DFT results

Cd₃SnS₂Te₂ in P4/mmm; DFT (PBEsol); V/N 24.6 Å3/atom
Ag in Cmcm; DFT-LDA; V/N 16.8 Å3/atom; vs measured: Ag (Fm-3m): volume = 17.05 Å³/atom (293 K, diffraction)
TaW₂SnSe₃S₅ in P3m1, ε_biax = +0.8% in the (0001) plane; PBE+D3(BJ); V/N 20.0 Å3/atom
VWSi₄ in Cmmm; DFT (PBE); V/N 13.4 Å3/atom
In2AsSb in P-4m2; DFT (PBEsol); V/N 31.3 Å3/atom
Mg₂Zn₃SeTe₄ in R3m; vdW-DF-cx; V/N 29.1 Å3/atom
Ti2NbCo9 in Cmmm; DFT (PBEsol); V/N 11.1 Å3/atom
TiNbAlC in P3̄m1, ordered P3̄m1 structure with 17% unlike-atom pairs; DFT (PBEsol); V/N 13.9 Å3/atom